1. Hf2ZrSiO8 (I-4m2), same cell size and shape as Hf2TiSiO8: PBEsol me* 0.63 m_e
2. N-phase NaNbO3, +1.5% axial strain in the [0001] direction: optB86b-vdW (remark: doubtful) hole conductivity effective mass (directional harmonic mean) 2.763 m_e
3. Ru7Co (Amm2): PET-OMat-S (machine-learned potential) formation enthalpy 0.05 eV/atom
4. In4AlPSb4 (P4mm): PBEsol atomic volume 25.8 Å^3/atom
5. Ti2YScO6 (P3m1): PBE formation enthalpy -3.02 eV/atom
6. Zr2S3Se (P3m1): PBE (remark: doubtful: it includes the strain energy of another functional's geometry) formation enthalpy -1.56 eV/atom
7. Sn5O6 (P21/c), +2.4% uniaxial strain along [001]: vdW-DF-cx me* 0.65 m_e
8. Ga4TeSe3 (P3m1), +2.4% uniaxial strain along [11-20], other dimensions held: PBE+D3(BJ) (remark: without LO-TO splitting) highest phonon wavenumber at q = 0 (without LO–TO splitting) 296 cm^-1
9. Mg2SbI (R3m): LDA (VWN) computed minimum vertical band gap 0.180 eV
10. ReSTe, two-dimensional crystal: PBEsol (remark: doubtful) E_vac − EF 3.93 eV
11. SnBiSbTe4, two-dimensional crystal: r²SCAN computed minimum vertical band gap 0.936 eV
12. CuAu-type GaInAs2, ε_biax = -0.5% in the (001) plane: LDA (remark: without LO-TO splitting) highest phonon wavenumber at q = 0 (without LO–TO splitting) 247 cm^-1
13. AlNbO4 (P-4m2), same cell size and shape as ScNbO4: PBE hole conductivity effective mass (directional harmonic mean) 1.014 m_e
14. FePtNi4 (P3m1), -1% biaxial strain in the (0001) plane: PBE near-Fermi-level density of states (DOS, window half-width ≈ 0.2 eV) 1.338 states/eV per atom, spin polarization ratio near the Fermi energy -72.30 %, largest on-site spin moment 2.535 μB
15. rocksalt SrTe (Fm-3m), ε_biax = +0.8% in the (001) plane: PBEsol (remark: doubtful) me* 0.34 m_e
16. TiTaSnS6 (P3m1), pressure: 4 GPa: vdW-DF-C09 near-Fermi-level density of states (DOS, window half-width ≈ 0.2 eV) 0.270 states/eV per atom
17. W2N (R-3m): LDA computed band-gap energy 0.00 eV
18. ReAuZn2 (P4/mmm): PET-OMat-S (machine-learned potential) bulk modulus B 152 GPa
19. AgCuSn2 (P-3m1): PBEsol near-Fermi-level density of states (DOS, window half-width ≈ 0.2 eV) 0.360 states/eV per atom, average electron speed at the Fermi level 10.24 10⁵ m/s
20. ZnGeN2 (R3m): LDA formation enthalpy -0.34 eV/atom
21. Si4CSn3 (Pm), +2% uniaxial strain along [010]: PET-MAD-S 1.6 (machine-learned potential) atomic volume 22.1 Å^3/atom
22. hexagonal WSi2, ε_biax = +1% in the (11-20) plane: WC (remark: doubtful: the gap is so narrow that the bands may be crossed or inverted) computed minimum vertical band gap 0.652 eV
23. W2Mo2S3Se5 (P3m1), ε_biax = -2% in the (0001) plane: LDA computed band-gap energy 0.54 eV
24. Ga4N3Sb (P3m1), pressure: 1 GPa: r2SCAN+rVV10 lattice parameter a 3.156 angstrom, unit-cell parameter c 13.94 angstrom, crystal density 6.111 g/cm³, mean nearest-neighbour (NN) spacing 2.038 angstrom, distance from gallium to the closest atom in its first coordination shell 1.932 angstrom, first-shell Ga bond distance (max.) 1.987 angstrom
25. C (Fd-3m): revTPSS bulk modulus B 441 GPa [observed: bulk modulus = 443 GPa (diamond, polycrystal, CVD diamond)]
26. LuCl3, two-dimensional crystal: PW91 computed band-gap energy 5.31 eV
27. NaMgNdHg (F-43m), -1% uniaxial strain along [001]: PBE (remark: not the ground state) near-Fermi-level density of states (DOS, window half-width ≈ 0.2 eV) 4.739 states/eV per atom, average electron speed at the Fermi level 0.647 10⁵ m/s, spin polarization ratio near the Fermi energy 79.20 %, largest on-site spin moment 3.480 μB
28. SiO2 (P6222), -1.2% biaxial strain in the (10-10) plane: SevenNet-0 (machine-learned potential) atomic volume 13.9 Å^3/atom [observed: unstrained SiO2 (P6222): volume = 13.23 Å³/atom (diffraction)]
29. Mn2FeB2O6 (Pnnm): PBE+U computed k-mesh bandgap (can be wider than the actual bandgap, values under 0.1 eV given as 0) 2.94 eV
30. YCu2GaO4 (P-3m1), same cell size and shape as ScCu2GaO4: GW (G0W0 from PBE) computed minimum vertical band gap 2.897 eV
31. LiPd2Pb (Fm-3m), same cell size and shape as LiPd2Ge: r²SCAN computed band-gap energy 0.00 eV
32. MoAl5 (P6_322): LDA (remark: doubtful: it includes the strain energy of another functional's geometry) formation enthalpy -0.25 eV/atom